Simulation summary

mBEEF predicts that Y8Te3 (R-3m) has a density of states within about 0.4 eV of the Fermi energy of 1.084 states/eV per atom. rMS-RPBEl predicts that Ge2SnS2Te (I4/mmm) has a ΔH_f of 0.00 eV atom⁻¹. DFT-PBEsol gives U4Te3O4 (I4/mmm) (+3% uniaxial strain along [001]) an a of 3.896 angstrom, a c of 27.75 angstrom, a crystal density of 11.03 g/cc, a nearest-neighbor distance averaged over all atoms of 2.532 angstrom, a shortest U–X distance (X in the first shell) of 2.253 angstrom and a longest center-to-vertex distance in the U coordination polyhedron of 2.354 angstrom. As measured, unstrained U4Te3O4 (I4/mmm) has a = 4.01, c = 27.54 Å (single crystal, single-crystal X-ray diffraction). PET-OMat-S (machine-learned potential) predicts that HfFeBC (P4/nmm) (remark: not the ground state) has an elastic stiffness coefficient c44 of 97.10 GPa, a Poisson's ratio (Voigt–Reuss–Hill average) of 0.267, an isotropic aggregate V_P of 6.021 km s⁻¹, a v_t (polycrystal) of 3.396 km s⁻¹ and a θ_D^el of 512.0 K. optB88-vdW predicts that VCoGe2 (P4/nmm) (+0.5% biaxial strain in the (001) plane) has a V/N of 14.2 Å3/atom. r2SCAN+rVV10 gives SnGeTe3 (P-31m) a V/N of 31.8 Å3/atom. PET-MAD-S 1.6 (machine-learned potential) predicts that Hf2Zr2N3 (R3m) (-0.8% uniaxial strain along [0001]) has a V/N of 13.5 Å3/atom. DFT (LDA) gives Pt3Hg5 (Cmmm) (remark: doubtful: it includes the strain energy of another functional's geometry) a ΔH_f of 0.03 eV atom⁻¹.